TaPd2 [Immm], (010) surface, 5.8 Å film / HSE06 / work function: 4.28 eV
C14 Be2W [P63/mmc], neutral Be vacancy (site 1 of 2), 36-atom cell / rSCAN / density of states within about 0.4 eV of the Fermi level: 0.263 states/eV per atom
GaAl3N3As [P3m1], (11-20) surface, 4.9 Å film / r²SCAN / electron affinity: 3.84 eV
tetragonal Hf$_{6}$TiMnPd$_{4}$ [I4mm] / r²SCAN (remark: not the ground state; doubtful) / formation energy: -0.46 eV/atom
monoclinic Zn$_{2}$Ge$_{2}$SbAs$_{3}$ [C2] / MACE-MPA-0 (machine-learned potential) / shear modulus (Hill average): 24.61 GPa / Young's modulus (Hill average): 64.78 GPa / highest zone-centre vibration of the computed cell: 240.5 cm⁻¹ / energy of mixing from ZnGeAs2 and ZnGeSb2 in the I-42d structure: 10.44 meV/atom / Poisson's ratio (Hill average): 0.316 / longitudinal speed of sound in a polycrystal: 4.194 km/s
PbSn2S2Se [Cmc21] / HSE06 / theoretical band gap: 0.53 eV
Ti2CF2 [P-3m1] / PBEsol+DMFT / largest lasting moment of a d shell in the paramagnet: 0.120 μB / largest instantaneous moment of a d shell: 1.474 μB / mass enhancement of the quasiparticles: 1.206
Ti3GeC [Cmcm], (110) surface, 12.1 Å film / r2SCAN+SOC / work function: 3.50 eV
monoclinic Ti$_{3}$Bi [C2], neutral Ti vacancy (V$_{Ti}$) (8-fold site), simulation box of 32 atoms / r2SCAN+D3(BJ)-ATM / density of states within about 0.4 eV of the Fermi level: 1.018 states/eV per atom
monoclinic MgZn$_{2}$O$_{3}$ [Cc], S on the O site (S$_{O}$) (site 1 of 3), site fraction 1/18 / HSE06 / theoretical widest gap near the Fermi level: 2.947 eV / theoretical gap between filled and empty levels: 2.947 eV; vs measured: MgZn2O3 (alloy, P63mc): band gap 3.99 eV (film, optical transmission)
Zr5TiZn6 [Cmmm] / PBEsol / density of states within about 0.4 eV of the Fermi level: 0.557 states/eV per atom / shear modulus (Hill average): 49.81 GPa / Young's modulus (Hill average): 131.1 GPa / Poisson's ratio (Hill average): 0.316 / longitudinal speed of sound in a polycrystal: 5.096 km/s / transverse speed of sound in a polycrystal: 2.641 km/s
RhCu4Al5 [P4/m], (110) surface, 18.6 Å film / HISS / density of states within about 0.2 eV of the Fermi level: 0.209 states/eV per atom
monoclinic Ga$_{3}$AlAs$_{2}$Sb$_{2}$ [Pm], neutral antisite Al on the Sb sublattice (Al$_{Sb}$) (next to 4 Ga), 32-atom cell, μ$_{i}$ = μ$_{i}$(pure element) / r2SCAN+D3(BJ)-ATM / formation energy: 1.74 eV
trigonal BaSr$_{3}$Ir$_{2}$O$_{9}$ [P-3m1] / PBEsol / volume: 15.3 Å³/atom
tetragonal Hf$_{4}$NbC$_{2}$N$_{3}$ [I4mm], neutral interstitial H atom (H$_{i}$), 50-atom cell, μ$_{i}$ = μ$_{i}$(pure element) / PET-OMAD-S (machine-learned potential) / formation energy: 1.31 eV
Zr$_{2}$TiS$_{6}$, two-dimensional crystal / r²SCAN / lattice constant a: 3.613 Å / lattice constant b: 18.74 Å / height between the outermost atoms: 2.939 Å
tetragonal Sn$_{2}$CdS$_{3}$ [I4/mmm] / LDA / density of states within about 0.4 eV of the Fermi level: 0.103 states/eV per atom
rhombohedral Bi$_{2}$S$_{2}$Te [R-3m], two-dimensional crystal, 1-layer-thick film / HSE06+BSE / binding energy of the lowest direct exciton: 0.294 eV / energy of the lowest bright exciton: 1.613 eV
Sr2Pd3CuZn4 [P-4m2], Al substituting for Zn (site 1 of 3), 12.5% Al / PBEsol / density of states within about 0.4 eV of the Fermi level: 0.437 states/eV per atom
tetragonal Mn$_{3}$RhN [P-4m2], Ni on the Rh site (Ni$_{Rh}$), site fraction 1/8 / r²SCAN / substitution energy: 0.79 eV
rhombohedral CdGaAsS [R3m], (11-20) face, 8.1 Å slab / PBEsol / ionization energy: 5.51 eV
monoclinic La$_{4}$Pd$_{4}$ZnSn$_{3}$ [Pm] / PBEsol / volume: 22.9 Å³/atom
rhombohedral CsRb$_{2}$Ag$_{3}$P$_{2}$ [R-3m] / r²SCAN / formation energy: -0.42 eV/atom
CaP4 [P21/c] / r²SCAN / theoretical smallest direct gap: 1.173 eV
monoclinic Sr$_{2}$Ag$_{2}$ZrS$_{5}$ [C2/m], (010) face, 3.9 Å slab / HSE06 / theoretical smallest direct gap: 3.859 eV
tetragonal WPtAu [P4/nmm], (110) face, 9.8 Å slab / PBEsol / work function: 5.00 eV
orthorhombic Sc$_{8}$TaSbS$_{4}$ [Amm2] / vdW-DF-cx (remark: doubtful: it includes the strain energy of another functional's geometry) / formation energy: -1.30 eV/atom
orthorhombic In$_{6}$Al$_{2}$Sb$_{5}$PAs$_{2}$ [Imm2] / PBEsol / energy of mixing from In3AlP3As and In3AlSb3As in the Amm2 structure: 18.58 meV/atom
TiFeSi [P-62m] / PBEsol (remark: doubtful: the average over energy may be far from the value at the Fermi level itself, and can even change the other way) / density of states within about 0.4 eV of the Fermi level: 0.661 states/eV per atom / spin polarisation near the Fermi level: 33.12 %
L10 VIr [P4/mmm] / MS-PBEl / density of states within about 0.2 eV of the Fermi level: 1.043 states/eV per atom / mean Fermi velocity: 4.462 10⁵ m/s
tetragonal TiNbSi$_{2}$As$_{2}$ [P4mm], neutral Si vacancy (V$_{Si}$), 24-atom cell, μ$_{i}$ = μ$_{i}$(pure element) / rev-vdW-DF2 (remark: doubtful: it includes the strain energy of another functional's geometry) / formation energy: 2.07 eV
PtCu3Al [R3m] / PBEsol / density of states within about 0.4 eV of the Fermi level: 0.392 states/eV per atom